[GGA-PBEsol] rutile SnO2 (P42/mnm): volume per atom = 12.2 Å3/atom; vs experiment: volume = 11.92 Å³/atom (diffraction)
[r²SCAN+rVV10] Mg2HgZn5Te8 (P3m1): volume per atom = 30.2 Å3/atom
[MACE-MPA-0 (machine-learned potential)] NbSi (Pnma): volume per atom = 15.3 Å3/atom
[r²SCAN] In4P2BiSb (P-4m2): volume per atom = 31.0 Å3/atom
[r²SCAN+D3(BJ)-ATM] hexagonal PdTe: volume per atom = 21.5 Å3/atom; vs experiment: volume = 21.17 Å³/atom (diffraction)
[HISS] ReNi5 (Cmmm): volume per atom = 10.9 Å3/atom
[r²SCAN+D3(BJ)] GaTlMg2Li2O6 (C2): volume per atom = 9.8 Å3/atom
[MACE-MPA-0 (machine-learned potential)] MnMoAl (P4/nmm): volume per atom = 14.1 Å3/atom
[r²SCAN+D4] AgNCO (Cmcm), (010) biaxial strain, ε = +1.6%: volume per atom = 15.1 Å3/atom
[MACE-MPA-0 (machine-learned potential)] Au5Nb (Cmmm), uniaxial [001] strain of -1.6% (remark: doubtful: it relaxed to a cell whose proportions differ from the given one's by over 8%): volume per atom = 18.1 Å3/atom
[HSE06] PtCuCaSi2 (I-4m2), (001) biaxial strain, ε = +2.4%: volume per atom = 17.3 Å3/atom
[PET-OMat-S (machine-learned potential)] AuGeAs2 (C2/m), (010) biaxial strain, ε = -0.75%: volume per atom = 20.5 Å3/atom